DFT results

Q: What does LDA give for CdSiCSe [P3m1, trigonal] (on the lattice of CdSiCS)?
A: The D(E) averaged from about 0.2 eV below to about 0.2 eV above E_F is 0.321 states/eV per atom and the mean carrier speed at the Fermi energy is 3.688 10⁵ m/s.

Task: estimate the PBEsol result for Au4InP [F-43m, cubic] (on the lattice of Au4InAs) (remark: doubtful).
Answer: D(E) averaged from about 0.2 eV below to about 0.2 eV above E_F 0.391 states/eV per atom

Q: What does PBEsol give for a 2D slab of In2Te3?
A: The D(E) averaged from about 0.2 eV below to about 0.2 eV above E_F is 0.392 states/eV per atom and the average in-plane Young's modulus Y_2D is 51.10 N/m.

Task: estimate the PBEsol result for Cu2Pt [R32, rhombohedral].
Answer: D(E) averaged from about 0.2 eV below to about 0.2 eV above E_F 0.510 states/eV per atom

Q: What does WC give for Ni3Sn2Bi2 [C2/m, monoclinic] (+4.5% biaxial strain in the (001) plane, other dimensions held)?
A: The D(E) averaged from about 0.2 eV below to about 0.2 eV above E_F is 0.586 states/eV per atom, the ΔE vs. the undeformed cell is 45.38 meV per atom and the mean in-plane stress σ_∥ (positive = tensile) is 7.233 GPa.

Task: estimate the r2SCAN result for AgCu5Sn2 [Pmm2, orthorhombic] (+1.6% biaxial strain in the (001) plane).
Answer: D(E) averaged from about 0.2 eV below to about 0.2 eV above E_F 0.239 states/eV per atom and mean in-plane stress σ_∥ (positive = tensile) 2.385 GPa

Q: What does LAK give for cubic LaFeO3 [Pm-3m] (at 4 GPa)?
A: The D(E) averaged from about 0.2 eV below to about 0.2 eV above E_F is 0.226 states/eV per atom and the near-E_F spin polarization is -17.53 %.

Task: estimate the LDA result for Mg2Ni3Ga [R-3m, rhombohedral] (+1.5% uniaxial strain along [1-100]).
Answer: D(E) averaged from about 0.2 eV below to about 0.2 eV above E_F 0.455 states/eV per atom, ΔE vs. the undeformed cell 1.782 meV per atom and σ (uniaxial, tension positive) 2.850 GPa

Task: estimate the LDA result for PtTl4 [Im-3m] (at 2 GPa).
Answer: D(E) averaged from about 0.2 eV below to about 0.2 eV above E_F 0.524 states/eV per atom

Q: What does r²SCAN+rVV10 give for SnZn2SeTe2 [P3m1, trigonal]?
A: The D(E) averaged from about 0.2 eV below to about 0.2 eV above E_F is 0.136 states/eV per atom.

Q: What does r²SCAN+rVV10 give for Fe3Co4 [R-3m, rhombohedral] (+2.4% uniaxial strain along [11-20])?
A: The D(E) averaged from about 0.2 eV below to about 0.2 eV above E_F is 1.506 states/eV per atom.

Task: estimate the r2SCAN result for Hf4N3 [I4/mmm, tetragonal].
Answer: D(E) averaged from about 0.2 eV below to about 0.2 eV above E_F 0.419 states/eV per atom

Q: What does PBEsol give for hcp Pd (started as hcp)?
A: The D(E) averaged from about 0.2 eV below to about 0.2 eV above E_F is 2.310 states/eV per atom, the mean carrier speed at the Fermi energy is 2.504 10⁵ m/s and the total energy with respect to the face-centered cubic phase is 34.68 meV per atom.

Task: estimate the r2SCAN result for ZrVC2 [R-3m, rhombohedral] (-3.6% uniaxial strain along [11-20]).
Answer: D(E) averaged from about 0.2 eV below to about 0.2 eV above E_F 0.424 states/eV per atom and mean carrier speed at the Fermi energy 4.226 10⁵ m/s

Q: What does PBE give for MgCuSSe [Pmm2]?
A: The D(E) averaged from about 0.2 eV below to about 0.2 eV above E_F is 0.699 states/eV per atom and the mean carrier speed at the Fermi energy is 2.895 10⁵ m/s.

Q: What does PBE give for PdAuZn2Ge2 [R3m, rhombohedral]?
A: The D(E) averaged from about 0.2 eV below to about 0.2 eV above E_F is 0.330 states/eV per atom.

Task: estimate the PBE result for SnSi3 [P-4m2] (on the lattice of GeSi3) (remark: doubtful).
Answer: D(E) averaged from about 0.2 eV below to about 0.2 eV above E_F 0.022 states/eV per atom

Q: What does PBE give for BaGeO2S [P4/mmm] (remark: doubtful)?
A: The D(E) averaged from about 0.2 eV below to about 0.2 eV above E_F is 0.235 states/eV per atom.

Task: estimate the LDA (VWN) result for InCd3 [Pm-3m] (on the lattice of NbCd3).
Answer: D(E) averaged from about 0.2 eV below to about 0.2 eV above E_F 0.286 states/eV per atom and mean carrier speed at the Fermi energy 15.41 10⁵ m/s

Task: estimate the PBEsol result for HfZrN2 [P-3m1] (on the lattice of HfMoN2).
Answer: D(E) averaged from about 0.2 eV below to about 0.2 eV above E_F 0.438 states/eV per atom and mean carrier speed at the Fermi energy 5.137 10⁵ m/s

Q: What does revTPSS give for FeSi-type MnSi (+1% biaxial strain in the (001) plane, other dimensions held)?
A: The D(E) averaged from about 0.2 eV below to about 0.2 eV above E_F is 0.531 states/eV per atom, the near-E_F spin polarization is -71.30 % and the maximum spin magnetic moment on a single atom is 1.061 μ_B.
In experiments on unstrained MnSi (B20, P213), the ordered moment is 0.4 μB (for Mn, approximate, low-temperature helical phase).

Q: What does r2SCAN give for AgCu3Ni2Sn2 [Pm] (+2% biaxial strain in the (001) plane)?
A: The D(E) averaged from about 0.2 eV below to about 0.2 eV above E_F is 0.430 states/eV per atom, the ΔE vs. the undeformed cell is 7.236 meV per atom and the mean in-plane stress σ_∥ (positive = tensile) is 3.875 GPa.

Task: estimate the PBE+D3(BJ) result for AuSbCl2I2 [P3m1, trigonal].
Answer: D(E) averaged from about 0.2 eV below to about 0.2 eV above E_F 0.628 states/eV per atom

Task: estimate the LDA result for Bh-ordered CoPt.
Answer: D(E) averaged from about 0.2 eV below to about 0.2 eV above E_F 1.023 states/eV per atom, mean carrier speed at the Fermi energy 3.639 10⁵ m/s, near-E_F spin polarization -63.32 % and maximum spin magnetic moment on a single atom 1.820 μ_B
As measured, CoPt (P4/mmm) has an ordered moment of 1.7 μB (powder, for Co, neutron diffraction).

Q: What does LDA give for NbP [P-6m2, hexagonal] (-2.25% biaxial strain in the (10-10) plane)?
A: The D(E) averaged from about 0.2 eV below to about 0.2 eV above E_F is 0.314 states/eV per atom, the mean carrier speed at the Fermi energy is 3.511 10⁵ m/s, the ΔE vs. the undeformed cell is 19.04 meV per atom and the mean in-plane stress σ_∥ (positive = tensile) is -8.767 GPa.

Task: estimate the LDA result for Heusler LiIrGa2 (+3% biaxial strain in the (001) plane).
Answer: D(E) averaged from about 0.2 eV below to about 0.2 eV above E_F 0.409 states/eV per atom and mean carrier speed at the Fermi energy 7.671 10⁵ m/s

Task: estimate the PBE result for BaPd2PAs [P4/mmm] (+3% biaxial strain in the (001) plane, other dimensions held) (remark: doubtful).
Answer: D(E) averaged from about 0.2 eV below to about 0.2 eV above E_F 0.316 states/eV per atom

Task: estimate the LDA result for Os2BSb [P21, monoclinic].
Answer: D(E) averaged from about 0.2 eV below to about 0.2 eV above E_F 0.722 states/eV per atom

Q: What does PBEsol give for NbWMoSi6 [Fmm2, orthorhombic] (+1.6% biaxial strain in the (001) plane, other dimensions held)?
A: The D(E) averaged from about 0.2 eV below to about 0.2 eV above E_F is 0.304 states/eV per atom, the ΔE vs. the undeformed cell is 11.59 meV per atom and the mean in-plane stress σ_∥ (positive = tensile) is 8.291 GPa.

Q: What does revTPSS give for L11 CuNi?
A: The D(E) averaged from about 0.2 eV below to about 0.2 eV above E_F is 0.840 states/eV per atom and the mean carrier speed at the Fermi energy is 3.542 10⁵ m/s.

Task: estimate the PBE result for NiNbS4 [P-6m2, hexagonal].
Answer: D(E) averaged from about 0.2 eV below to about 0.2 eV above E_F 0.537 states/eV per atom

Task: estimate the SCAN result for Ga2AsBi [P-4m2, tetragonal] (at 0.5 GPa).
Answer: D(E) averaged from about 0.2 eV below to about 0.2 eV above E_F 0.390 states/eV per atom and mean carrier speed at the Fermi energy 10.41 10⁵ m/s